Relaxed structures from a DFT study of Cu on Zr's site in Pb2ZrTiO6 (R3m)

They can include metastable forms and reference structures, such as a clean host or a free molecule. Learned potentials proposed many of the starting structures, and made any amorphous part.

A periodic cell (CuO36Pb12Ti6Zr5, net moment 1 μB), relaxed in DD-RSH-CAM with forces of up to 0.16 eV/Å left:
60
Lattice="5.7339 -6.621 -4.7477 -2.867 8.2762 -4.7477 5.7339 6.621 4.7477" pbc="T T T"
O 4.218 2.382 -7.722
Ti 2.89 1.682 -6.236
O 4.309 0.858 -5.356
O 7.105 5.688 -5.387
O 5.781 -1.725 -5.283
O 2.845 3.309 -5.328
O 1.468 5.84 -5.324
O 4.307 5.767 -5.335
Pb 5.71 -6.434 -4.757
Pb 2.925 -1.618 -4.687
Pb 0.129 3.205 -4.712
Pb 5.732 3.347 -4.679
Zr 5.794 0.019 -3.883
Zr 8.688 5.01 -3.937
Zr 2.88 5.006 -3.841
O 1.313 9.125 -3.007
O 7.273 -0.962 -2.871
O 4.285 -0.838 -2.91
O 5.788 1.75 -2.864
O 1.368 4.058 -2.887
O 4.405 4.12 -2.855
O 7.142 4.088 -2.913
O 8.486 6.691 -2.881
O 2.791 6.765 -2.859
O 7.204 9.07 -2.888
O 4.105 9.115 -2.85
Pb 0.041 7.004 -2.498
Pb 5.805 -3.289 -2.39
Pb 2.741 1.524 -2.401
Pb 8.601 1.939 -2.413
Pb 6.024 6.568 -2.43
Pb 2.143 11.164 -2.434
Ti 2.832 -1.731 -1.476
Ti 8.534 -1.513 -1.456
Ti 5.706 3.308 -1.472
Ti -0.002 3.361 -1.482
Ti 2.996 8.141 -1.487
O 2.763 9.933 -0.665
O 2.926 0.03 -0.575
O 1.433 2.421 -0.572
O 7.201 2.509 -0.586
O 10.059 2.463 -0.577
O 5.794 4.971 -0.584
O 1.436 7.478 -0.614
O 7.2 7.474 -0.582
O 8.597 -0.033 -0.508
O 4.37 2.505 -0.529
O 4.296 7.45 -0.513
O 4.4 12.452 -0.463
Pb 5.453 0.087 -0.099
Pb 2.825 4.732 -0.007
Cu 2.721 1.575 0.717
Zr 8.5 1.685 0.939
Zr 5.7 6.502 0.937
O 2.89 3.189 1.735
O 5.794 8.299 1.843
O 8.634 3.445 1.896
O 4.219 5.582 1.889
O 7.321 5.81 1.892
O 4.339 10.601 1.875

A periodic cell (CuO36Pb12Ti6Zr5, charge -1, net moment 2 μB), relaxed in DD-RSH-CAM with forces of up to 0.14 eV/Å left:
60
Lattice="5.7339 -6.621 -4.7477 -2.867 8.2762 -4.7477 5.7339 6.621 4.7477" pbc="T T T"
O 4.386 2.483 -7.724
Ti 2.761 1.6 -6.168
O 4.315 0.865 -5.324
O 2.933 3.295 -5.306
O 4.364 5.744 -5.321
O 7.154 5.764 -5.313
O 5.688 -1.722 -5.217
O 1.379 5.846 -5.235
Pb 2.936 -1.653 -4.681
Pb 5.652 3.342 -4.746
Zr 5.792 -0.012 -3.857
Zr 2.774 4.937 -3.903
Zr 8.557 5.063 -3.842
O 4.174 -0.787 -2.869
O 5.677 1.753 -2.851
O 1.308 4.053 -2.85
O 4.371 4.156 -2.887
O 2.966 6.705 -2.892
O 1.451 8.991 -2.947
O 4.213 9.095 -2.873
O 7.249 -0.938 -2.843
O 7.085 4.086 -2.846
O 8.665 6.76 -2.829
O 7.318 9.084 -2.809
Pb 6.178 -3.487 -2.521
Pb 5.441 6.476 -2.451
Pb -0.061 7.046 -2.497
Pb 8.71 1.849 -2.403
Pb 2.953 1.573 -2.332
Ti 2.906 -1.706 -1.477
Ti 5.767 3.279 -1.477
Ti 0.035 3.378 -1.467
Ti 2.859 8.288 -1.458
Ti 8.615 -1.552 -1.424
O 2.82 0.002 -0.566
O 1.372 2.454 -0.555
O 4.287 2.455 -0.554
O 10.004 2.48 -0.562
O 5.644 4.953 -0.579
O 1.427 7.486 -0.57
O 4.28 7.479 -0.572
O 2.873 9.915 -0.573
O 4.304 12.396 -0.557
O 8.6 -0.02 -0.502
O 7.141 2.507 -0.546
O 7.194 7.448 -0.474
Pb 5.685 0.089 0.046
Pb 0.259 0.17 -0.029
Pb 2.92 4.743 0.038
Pb 5.606 9.913 0.056
Cu 2.955 1.638 0.793
Zr 5.709 6.581 0.909
Zr 8.676 1.647 0.956
O 2.824 3.259 1.767
O 8.599 3.426 1.894
O 4.199 5.653 1.894
O 7.187 5.714 1.891
O 5.623 8.328 1.879
O 4.285 10.632 1.87
Pb 5.683 3.307 2.368

A periodic cell (CuO36Pb12Ti6Zr5, charge -1), relaxed in DD-RSH-CAM with forces of up to 0.14 eV/Å left:
60
Lattice="5.7339 -6.621 -4.7477 -2.867 8.2762 -4.7477 5.7339 6.621 4.7477" pbc="T T T"
O 4.127 2.251 -7.556
Ti 2.899 1.709 -6.211
O 7.061 5.684 -5.375
O 5.735 -1.757 -5.257
O 4.247 0.78 -5.283
O 2.802 3.277 -5.272
O 1.406 5.747 -5.326
O 4.265 5.792 -5.339
Pb 5.779 3.402 -4.778
Pb 5.756 -6.461 -4.706
Pb 2.95 -1.656 -4.75
Pb 0.137 3.233 -4.698
Zr 5.762 0.026 -3.896
Zr 2.884 5.016 -3.852
Zr 8.665 4.961 -3.905
O 7.106 4.047 -2.952
O 4.317 -0.976 -2.878
O 7.271 -0.974 -2.921
O 5.766 1.732 -2.897
O 1.384 4.018 -2.85
O 4.396 4.115 -2.901
O 8.425 6.628 -2.865
O 2.773 6.761 -2.87
O 7.18 9.034 -2.865
O 1.335 9.103 -2.942
O 4.108 9.142 -2.861
Pb 0.026 7.07 -2.53
Pb 5.619 -3.143 -2.413
Pb 8.704 1.834 -2.429
Pb 6.004 6.605 -2.448
Pb 2.755 11.333 -2.44
Pb 2.857 1.71 -2.291
Ti 2.797 -1.687 -1.504
Ti 8.571 -1.586 -1.451
Ti 5.762 3.314 -1.531
Ti 0.045 3.352 -1.454
Ti 2.93 8.2 -1.491
O 2.899 -0.088 -0.6
O 10.057 2.431 -0.572
O 4.406 2.492 -0.64
O 7.213 2.503 -0.614
O 5.78 4.963 -0.616
O 1.411 7.449 -0.606
O 7.104 7.452 -0.573
O 2.801 9.903 -0.608
O 4.28 12.383 -0.589
O 8.621 -0.039 -0.54
O 1.403 2.404 -0.539
O 4.215 7.413 -0.529
Pb 5.423 0.166 -0.027
Pb 2.935 5.001 -0.013
Cu 2.73 1.631 0.792
Zr 8.55 1.637 0.871
Zr 5.776 6.558 0.896
O 8.619 3.385 1.846
O 4.221 5.661 1.842
O 2.792 3.373 1.852
O 7.315 5.729 1.863
O 5.739 8.304 1.858
O 4.336 10.608 1.888

A periodic cell (CuO36Pb12Ti6Zr5, charge +1), relaxed in DD-RSH-CAM with forces of up to 0.13 eV/Å left:
60
Lattice="5.7339 -6.621 -4.7477 -2.867 8.2762 -4.7477 5.7339 6.621 4.7477" pbc="T T T"
O 3.629 0.141 -7.736
O 4.241 2.817 -7.593
Ti 2.741 1.739 -6.123
O 5.515 -1.439 -5.561
O 4.404 1.068 -5.349
O 4.362 5.735 -5.283
O 1.488 5.885 -5.317
O 2.753 3.275 -5.198
O 7.234 5.983 -5.199
Pb 0.002 3.363 -4.797
Pb 5.756 3.362 -4.664
Pb 2.843 8.183 -4.722
Zr 8.671 4.96 -3.954
Zr 2.815 4.966 -3.865
Zr 5.637 0.047 -3.801
O 7.033 -1.016 -2.89
O 4.108 -0.879 -2.931
O 1.178 4.298 -2.927
O 7.095 4.266 -2.876
O 1.095 8.402 -2.933
O 4.068 9.161 -2.883
O 5.742 1.783 -2.8
O 4.355 4.105 -2.815
O 3.071 6.688 -2.833
O 7.284 8.888 -2.818
Pb 6.249 -3.225 -2.466
Pb 5.585 6.309 -2.472
Pb 8.586 1.713 -2.394
Pb 2.796 1.659 -2.169
Pb -0.081 6.849 -2.167
Ti 2.947 -1.719 -1.557
Ti -0.068 3.317 -1.587
Ti 8.779 -1.624 -1.45
Ti 5.659 3.227 -1.377
Ti 2.921 8.21 -1.426
O 2.641 -0.123 -0.7
O 4.397 12.178 -0.661
O 8.459 0.025 -0.556
O 9.985 2.51 -0.574
O 1.314 2.696 -0.62
O 2.719 9.884 -0.607
O 7.138 2.573 -0.537
O 5.606 4.951 -0.54
O 1.447 7.349 -0.528
O 7.264 7.359 -0.521
O 4.282 7.521 -0.502
O 4.328 2.401 -0.4
Pb 0.359 0.116 -0.063
Pb 8.528 4.809 -0.053
Pb 2.844 4.893 0.052
Zr 8.696 1.516 0.905
Zr 5.73 6.613 0.906
Cu 3.1 1.782 1.114
O 8.543 3.322 1.815
O 7.111 5.564 1.841
O 4.27 10.486 1.764
O 2.859 3.534 1.945
O 4.114 5.891 1.923
O 5.844 8.365 1.919
Pb 6.049 3.252 2.2

A periodic cell (CuO36Pb12Ti6Zr5, charge +3), relaxed in DD-RSH-CAM with forces of up to 0.10 eV/Å left:
60
Lattice="5.7339 -6.621 -4.7477 -2.867 8.2762 -4.7477 5.7339 6.621 4.7477" pbc="T T T"
O 3.535 -0.025 -7.724
O 3.991 2.685 -7.549
Ti 2.894 1.866 -6.224
O 5.53 -1.556 -5.478
O 4.518 1.012 -5.403
O 4.475 5.545 -5.356
O 1.786 6.379 -5.326
Pb 5.777 3.383 -5.174
O 7.209 5.988 -5.158
O 2.71 3.31 -5.15
Pb 2.85 -1.487 -4.924
Pb 0.079 3.352 -4.817
Pb 2.33 8.192 -4.439
Zr 5.698 0.121 -3.815
Zr 3.052 5.005 -3.844
O 1.116 4.773 -3.055
O 3.817 9.25 -3.143
O 4.139 -0.765 -2.953
O 7.113 -1.124 -2.911
O 0.238 1.789 -2.905
O 7.119 4.272 -2.854
O 3.204 6.789 -2.895
O 5.92 1.779 -2.771
O 7.092 8.858 -2.8
O 4.304 4 -2.69
O 1.019 8.188 -2.697
Pb 5.768 -3.026 -2.478
Pb 8.552 1.681 -2.482
Pb 5.901 6.754 -2.484
Pb 2.759 1.638 -2.251
Pb -0.167 6.467 -2.343
Ti 5.961 3.488 -1.745
Ti 2.727 -1.61 -1.65
Ti -0.135 3.247 -1.556
Ti 8.711 -1.553 -1.408
Ti 2.885 8.112 -1.375
O 1.398 2.774 -0.702
O 2.631 9.82 -0.663
O 2.582 -0.052 -0.585
O 8.442 -0.015 -0.552
O 10.078 2.384 -0.556
O 7.359 7.277 -0.619
O 4.444 7.593 -0.58
O 4.52 12.226 -0.59
O 7.238 2.686 -0.538
O 5.694 4.892 -0.469
O 1.701 7.169 -0.369
Pb 0.14 0.075 0.023
O 4.446 1.834 -0.015
Pb 2.681 4.919 -0.044
Zr 2.976 11.534 0.587
Zr 8.59 1.699 0.825
Cu 2.72 1.485 0.936
Zr 5.692 6.593 0.86
Pb 5.735 3.139 1.619
O 4.27 10.454 1.764
O 8.687 3.348 1.925
O 7.198 5.662 1.875
O 4.132 5.832 1.899
O 3.057 3.189 2.039
